[r2SCAN] Cu₃Lu₂O₇ (Pnnm): enthalpy of formation = -1.97 eV atom⁻¹
[r2SCAN] Ag₃SiO₄ (P4/nmm): largest atom-resolved magnetic moment = 0.20 μB, magnetization = 0.09 T, magnitude of the spin polarisation P at the Fermi energy = 18 %, energy by which FM order is favored over the best competing order = 8 meV per magnetic atom
[r2SCAN] SnIr₂Nb₃O(100) surface (Fd3̄m): electron work function = 3.64 eV
[r2SCAN] GaSc₅S₄(001) surface (I4/m): electron work function = 3.22 eV
[r2SCAN+rVV10] Al₆MgNaTe₁₀ (P1): magnetic moment per atom = 0.00 μB per atom
[r2SCAN] InCdNaI₂Br₂ (Pnma): cell volume per atom = 33.9 Å^3/atom
[r2SCAN] PtPdSi₂ (Pmn2₁), point defect Hᵢ: Eb of one added H atom = -1.38 eV, relaxation volume of one H interstitial = 5.3 Å³, net cell magnetic moment change ΔM for one added H atom = 0.00 μB
[r2SCAN] Hf₆Na₂CsN₉ (C2/m): cell volume per atom = 13.9 Å^3/atom
[PBEsol] ReB3 (P-6m2): B0 = 337 GPa
[r2SCAN] NiCoMnGe (P4₂/mmc): magnetic moment per atom = 1.36 μB per atom [expt.: NiCoMnGe (alloy, Fm-3m): saturation moment per atom = 1.025 μB (5 K, magnetisation isotherm to 50 kOe)]
[r2SCAN+rVV10] RuTb₁₈Pb₈I₁₈ (P3̄m1): enthalpy of formation = -1.22 eV atom⁻¹
[r2SCAN] Ag5AuAl4Si4O18 (I41/amd): magnetic moment per atom = 0.00 μB per atom
[r2SCAN+U] CoTi2O2(PO4)2 (P21/c): cell volume per atom = 11.6 Å^3/atom
[r2SCAN] Zr₅Mg₄ (P6₃mc): G-modulus = 23 GPa, Young's modulus = 63 GPa
[HSEsol] NbIn₁₇Sb₆S₃₆ (Pm): density = 4.75 g/cm³
[r2SCAN] InCd₅Cu₂S₈ (P2): B0 = 65 GPa